DFT results

ScCuH (space group No. 129) / DFT-PBEsol / cell volume per atom 11.7 A^3/atom
Sc₄N₂S₃ (space group No. 12) / r²SCAN+rVV10 / mass per unit volume 3.25 g cm⁻³ / decomposition energy (negative if stable) 51 meV/atom / cohesive energy 6.15 eV per atom
SrCaTi₂O₆ (space group No. 26), gap: HSE06, wavelength: 589, thickness: 500 / r²SCAN+rVV10 with independent particles and HSE06's gap, at long wavelengths / independent-particle refractive index in the long-wavelength limit 2.21 / zero-frequency birefringence at the independent-particle level 0.021
Heusler Cu₂ZrIn / DFT-PBE / enthalpy of formation -0.24 eV per atom
RbCN (space group No. 59) / DFT-r2SCAN / mass per unit volume 2.34 g cm⁻³ / decomposition energy (negative if stable) 102 meV/atom / cohesive energy 4.75 eV per atom; vs experimental value: RbCN (cubic, Fm-3m): density 2.32 g/cm³
WMoTe₄ (space group No. 187) / the Wannier-Mott model (on r²SCAN's masses and permittivity) / Wannier exciton Bohr radius aX 21.1 Å / exciton binding energy in the hydrogenic Wannier model 0.023 eV
Na₆OS₂ (space group No. 189) / DFT-HSE06 / calculated energy band gap 2.54 eV
lithium molybdate (Li₂MoO₄) (space group No. 15) / r²SCAN, of the electrons alone, at long wavelengths / optical anisotropy Δn 0.112 / refractive index (RI) 2.001
ThPdIn (space group No. 189) / DFT-r2SCAN / mass per unit volume 10.75 g cm⁻³ / decomposition energy (negative if stable) -54 meV/atom / cohesive energy 4.95 eV per atom / total DOS at the Fermi energy 0.48 per eV per atom
uranium borocarbide (UBC) (space group No. 63) / time-dependent LDA / energy of the dominant peak in the electron energy-loss spectrum from time-dependent DFT 34.0 eV
KAgBi₂S₄ (space group No. 12), element: Ag / PBEsol, harmonic / single-axis r.m.s. vibration amplitude of silver at 298 K calculated with the PBEsol functional 0.262 Å
CaGaBr (space group No. 129) / r²SCAN+rVV10 / mass per unit volume 4.17 g cm⁻³ / cohesive energy 3.49 eV per atom / total DOS at the Fermi energy 0.395 per eV per atom
ThAu₂Be₂ (space group No. 139), element: Au / PBEsol, harmonic / lowest zone-centre optic phonon wavenumber calculated with PBEsol (negative when imaginary) 63 1/cm / highest Γ-point phonon frequency without LO-TO splitting (PBEsol) 452 1/cm / lowest phonon frequency at cell-doubling q-points (PBEsol, negative if imaginary) 30 1/cm / most negative imaginary-mode wavenumber calculated with the PBEsol functional (0 if none) 0 1/cm / maximum phonon frequency (PBEsol) 452 1/cm / average phonon frequency (PBEsol) 194 1/cm
lutetium phosphate (LuPO₄) (space group No. 121) / DFT-r2SCAN / cell volume per atom 11.3 A^3/atom; vs experimental value: LuPO4 (I41/amd): volume 11.44 Å³/atom (298 K, diffraction)
Ge₃As₄ (space group No. 121) / optB86b-vdW / total magnetic moment per atom 0.00 Bohr magnetons per atom
SrPo₆Te₂ (space group No. 129) / r²SCAN, for the best-conducting or the mean polarisation / Epl of the lowest plasmon mode (best-conducting or average polarization) 4.66 eV
platinum dioxide (PtO₂) (space group No. 62) / DFT-r2SCAN / mass per unit volume 11.17 g cm⁻³ / decomposition energy (negative if stable) 39 meV/atom / cohesive energy 4.37 eV per atom; vs experimental value: PtO2 (P-3m1): density 10.2 g/cm³
SrLaNi₄P₄ (space group No. 65) / DFT-r2SCAN / modulus of elasticity in shear 45 GPa / Young's modulus of elasticity 116 GPa
Th₂Sb₂AsS (space group No. 99) / r²SCAN+rVV10 / mass per unit volume 8.77 g cm⁻³ / decomposition energy (negative if stable) -7 meV/atom / cohesive energy 5.48 eV per atom / total DOS at the Fermi energy 0.26 per eV per atom
TmAg2AsS4 (space group C2) / r²SCAN+rVV10 / enthalpy of formation -0.83 eV per atom
orthorhombic perovskite TmRhO₃ / DFT-r2SCAN (remark: 4f levels left out) / calculated energy band gap 1.36 eV
cotunnite-type CaH2 (space group Pnma) / r²SCAN+rVV10 / mass per unit volume 2.00 g cm⁻³ / decomposition energy (negative if stable) -365 meV/atom / cohesive energy 2.99 eV per atom; vs experimental value: density 1.9 g/cm³ (distorted PbCl2 type), cohesive energy 2.75 eV per atom
CsHoS₂ (space group No. 194) / r²SCAN+rVV10 / enthalpy of formation -2.18 eV per atom
MgInN (space group No. 164) / r²SCAN+rVV10 / enthalpy of formation -0.42 eV per atom